Calculated properties

| formula | symmetry | system | functional | atomic volume [Å3/atom] | expt. |
|---|---|---|---|---|---|
| IrPdBaSi₂ | I4̄m2 | - | PET-OMat-S (machine-learned potential) | 21 | - |
| Ac₂ZnO₄ | I4/mmm | +1% biaxial strain in the (001) plane | MACE-MPA-0+D3(BJ) (machine-learned potential) | 15 | - |
| Sn₄PdNiOs₂Ta₄ | I4̄ | - | r2SCAN | 19 | - |
| SnGe₂C₄Si | Ama2 | - | PET-OMAD-S (machine-learned potential) | 12 | - |
| NbHf₄N₄ | I4/m | - | PBEsol | 12 | - |
| GeBi2S2Te2 | Imm2 | - | r2SCAN | 31 | - |
| RhSbS | Pmn2₁ | +0.75% uniaxial strain along [100] | r2SCAN | 19 | - |
| Al₄Rh₄Ir₄CdMg₃ | P4̄3m | - | SOGGA | 14 | - |
| CoIrRu | Pmm2 | - | r2SCAN | 13 | - |
| ZnRh₂Hf₂ | P4/mbm | - | r2SCAN | 17 | - |
| SbN₉ | R3̄ | - | r²SCAN+D3(BJ) | 14 | - |
| Hg3Be5S7Se | P3m1 | +1.6% biaxial strain in the (10-10) plane | PBEsol | 19 | - |
| Pd₄ZrHf₃Ge₄ | Cm | +1% uniaxial strain along [100] | PBEsol | 17 | - |
| Ga₂Co₃Mn | P3̄m1 | - | PBEsol | 11 | - |
| AgBiTe2 | R-3m | started as P-3m1 | LDA | 27 | AgBiTe2 (P-3m1): volume 29.89 Å³/atom (diffraction) |
| Pt₂SnTiS₈ | C2/m | -0.8% uniaxial strain along [001] | GFN1-xTB (tight binding) | 19 | - |
| SnAl₂BaO₆ | P4/mmm | at 12 GPa | PBEsol | 10 | - |
| ScPt5As | P4/mmm | - | HISS | 16 | - |
| Sn₄CdPbSe₆ | P2/m | at 6 GPa | MACE-MPA-0 (machine-learned potential) | 25 | - |
| Ga₂Al₄IrCe | P4/mmm | at 3 GPa | r²SCAN-L | 18 | - |
| HfSi₄C₄Sn | Cm | +1.5% biaxial strain in the (001) plane | PBEsol | 14 | - |
| SnCdAsSb | Cc | - | MACE-MPA-0 (machine-learned potential) | 33 | - |
| kesterite-type SnZnCu₂S₄ | - | +0.8% biaxial strain in the (110) plane | PBEsol | 20 | unstrained SnZnCu2S4 (I-4): volume 20.02 Å³/atom (293 K, diffraction) |
| Pt₈Rh | I4/mmm | +1.5% uniaxial strain along [001] | GFN1-xTB (tight binding) | 17 | - |